orthorhombic CaB4 (Pnma) was studied in r²SCAN, where its density equals 2.81 g/cm³, its energy above competing phases equals 79 meV/atom and its cohesive energy equals 5.76 eV/atom.
Within HSE06, rhombohedral InNaSe2 (R-3m) is found to have a theoretical band gap of 1.83 eV.
Within r²SCAN+rVV10, Tb4Se5 (I4/m) is found to have a volume of 26.0 Å³/atom.
Within r²SCAN, for the best-conducting or the mean polarisation, Pd8Se (I4/mmm) (remark: above a zero of ε1 at 0.70 eV that is too damped to count) is found to have an energy of the lowest plasmon for the best-conducting or the mean polarisation of 23.59 eV.
Within an optimally tuned hybrid (PBE-based, with a spin-orbit correction), monoclinic CuBaSiTe3 (Pc) is found to have a theoretical excess of the least direct gap over the band gap, by the optimally tuned hybrid of 0.12 eV.
cubic AlMnRh2 (Fm-3m) was studied in r²SCAN, where its density equals 8.79 g/cm³, its energy above competing phases equals -13 meV/atom, its cohesive energy equals 5.27 eV/atom and its states at Fermi level equals 0.47 per eV per atom.
Within r²SCAN, for the best-conducting or the mean polarisation, tetragonal SnTc2Ti3 (P4/mmm) (remark: above a zero of ε1 at 0.45 eV that is too damped to count) is found to have an energy of the lowest plasmon for the best-conducting or the mean polarisation of 15.74 eV.
Within r²SCAN+U+rVV10, monoclinic MnSrCl4 (P2/c) is found to have a volume of 25.1 Å³/atom.
Within r²SCAN, hexagonal Laves phase Al2Zr is found to have a theoretical band gap of 0.00 eV. Experiment gives Al2Zr (P63/mmc) a band gap of 0 eV (a metal, no gap).
trigonal Sb2Se (P-3m1) was studied in rev-vdW-DF2, where its net moment equals 0.00 μB/atom.
Within TASK, cubic CdMg3Te4 (P-43m) is found to have a theoretical band gap of 3.32 eV. When CdMg3Te4 (alloy, F-43m) is measured, the band gap is 2.8 eV (film).
Within r²SCAN+rVV10, tetragonal Mg4RbP3 (P4/mmm) is found to have a net moment of 0.00 μB/atom.